First-principles data

LuO2 (P-1), on the lattice of YO2 / r²SCAN / calculated band gap: 0.00 eV
YPt6Sb (P4/mmm) / HSE / calculated band gap: 0.00 eV
Sb$_{3}$Se$_{2}$ (No. 166), -2.4% isotropic strain within the (0001) plane / HSE / density of states N(E) averaged over approximately E$_{F}$ ± 0.2 eV: 0.521 states/eV per atom / average in-plane stress (tensile positive): -1.815 GPa
ZnInAsSe (No. 160) / r²SCAN / m$_{e}$*: 0.06 m_e
CaGaP (No. 129) / r²SCAN / ΔH$_{f}$: -0.83 eV/atom
SrTa$_{2}$S$_{6}$ (No. 162) / HSE / hole conductivity effective mass (directional harmonic mean): 0.652 m_e
Ti2Cr (Cmcm), -0.5% biaxial strain in the (001) plane / SevenNet-l3i5 (machine-learned potential) / mean atomic volume: 14.9 Å^3/atom
tetragonal BaO2 (I4/mmm) / PET-OMat-S (machine-learned potential) / mean atomic volume: 17.3 Å^3/atom [expt.: volume 16.33 Å³/atom (diffraction)]
In2Ga2S3Se (R3m), +2% biaxial strain in the (0001) plane, other dimensions held / HLE16 / calculated minimum vertical band gap: 1.284 eV
wolframite-type InTaO$_{4}$, uniaxial strain ε = +1% along [010] / r²SCAN / cell parameter a: 4.818 Å / b-axis length: 5.857 Å / unit-cell parameter c: 5.161 Å / ρ: 8.205 g cm⁻³ / ⟨d$_{NN}$⟩: 1.963 Å / minimum first-shell distance around Ta: 1.893 Å [expt.: InTaO4 (wolframite, P2/c): a = 4.826, b = 5.775, c = 5.155 Å (powder XRD, on the paper's own axes)]
ordered Cd$_{0.5}$Hg$_{0.25}$Zn$_{0.25}$S (No. 160), +3% [1-100] uniaxial strain, lateral dimensions fixed / GGA-PBEsol / frequency of the lowest Γ-point optical mode (negative values denote imaginary frequencies): 27.77 cm⁻¹
TiZr$_{2}$S$_{3}$Se$_{3}$ (No. 156) / HSE / calculated band gap: 0.93 eV
SiC (No. 12) / TPSS / mean atomic volume: 10.9 Å^3/atom [expt.: SiC (24-layer polytype, R3m): volume 10.37 Å³/atom (diffraction)]
Pb$_{3}$CdSSe$_{3}$ (No. 160) / MS1 / calculated band gap: 0.71 eV
KCaBr$_{3}$ (No. 63), -1.5% isotropic strain within the (001) plane / DD-r2SCANH / calculated minimum vertical band gap: 7.435 eV
Na$_{2}$Sn$_{2}$O$_{5}$ (No. 12) / MACE-MPA-0 (machine-learned potential) / frequency of the lowest Γ-point optical mode (negative values denote imaginary frequencies): -75.89 cm⁻¹